Within LAK, the niobium chromium zirconium phosphide NbCr$_2$ZrP$_4$ [Pm] (6 GPa) is found to have a net magnetization of 0.64 Bohr magnetons per atom.

Within LAK, the zirconium tungsten silicide ZrWSi$_4$ [P2] is found to have a density of states N(E) averaged over approximately E$_F$ ± 0.4 eV of 0.243 states/eV per atom.

the hafnium platinum selenide HfPtSe$_4$ [C2/m] (-1.5% (100) biaxial strain) was studied in r2SCAN+D3(BJ), where its d$_{max}$ from Se to its first coordination shell equals 2.653 Å and its (100) out-of-plane strain equals 1.164 %.

L12 Fe$_3$Pt was studied in RPBE, where its net magnetization equals 2.14 Bohr magnetons per atom. Experimentally, it has a saturation moment per atom of 2.15 μB.